Calculated properties

According to AM05, WC-type NbN (P-6m2) (remark: without LO-TO splitting) has a maximum zone-center phonon frequency (no LO-TO splitting) of 544 cm^-1.

At the PBE level, HfSi2O6 (C222, No. 21) shows a calculated VBM–CBM gap of 5.01 eV.

According to r²SCAN+rVV10, Ru4GeSi (P-6m2, No. 187) has a mean density of states in a window of roughly ±0.2 eV centred on E_F of 0.869 states/eV per atom, a spin polarization ratio near the Fermi energy of -47.66 % and a maximum local spin moment of 1.060 μ_B.

At the PBEsol level, Sr2RuSnO6 (P4/mbm, No. 127) shows a formation enthalpy of -2.09 eV/atom.

At the r2SCAN level, a two-dimensional (2D) nanosheet of HfSeTe (+3% biaxial strain in its plane) shows an energy relative to the unstrained structure of 17.54 meV per atom and an average in-plane stress (tensile positive) of 2.115 N/m.

According to LDA (VWN), MnGaSe2Br (P2/m, No. 10) (remark: not the ground state) has a magnetic moment of 0.93 Bohr magnetons per atom.

At the PBEsol level, CdMg4S5 (R3m) shows an atomic volume of 23.0 Å^3/atom.

At the PBE0@PBE level, CaPbHf2O6 (P4mm, No. 99) shows a calculated minimum direct band gap of 5.778 eV.

According to MS2, Sn4Pb9Si3 (P3m1, No. 156) (remark: doubtful: it includes the strain energy of another functional's geometry) has a formation enthalpy of 0.37 eV/atom.

At the PBE level, Pb2Sb2Te5 (Cm, No. 8) (remark: doubtful) shows a calculated VBM–CBM gap of 0.00 eV.

At the rigid-ion Morse (force field) level, ZrSiO4 (zirconium silicate) (F-43m, No. 216) shows an atomic volume of 24.4 Å^3/atom. As measured, ZrSiO4 (I41/amd) has a volume of 10.94 Å³/atom (diffraction).

At the PBE0@PBE level, a two-dimensional (2D) nanosheet of AlBN2 shows an EA of 1.34 eV.

According to PET-OMAD-S (machine-learned potential), ScHfMo2Ga2 (Amm2) (-1.5% uniaxial strain along [010]) has an energy relative to the unstrained structure of 2.154 meV per atom and a uniaxial stress σ (positive in tension) of -2.693 GPa.

According to SevenNet-0+D3(BJ) (machine-learned potential), Hf5S6Se4 (Cm) (-2% biaxial strain in the (001) plane) has an energy relative to the unstrained structure of 8.086 meV per atom and an average in-plane stress (tensile positive) of -2.954 GPa.

According to GW (G₀W₀@PBE), LaYAlGaO6 (R3, No. 146) has a calculated VBM–CBM gap of 6.38 eV.

According to PBEsol, Hg3Zn (Fm-3m) (remark: doubtful) has an average v_F of 13.14 10⁵ m/s.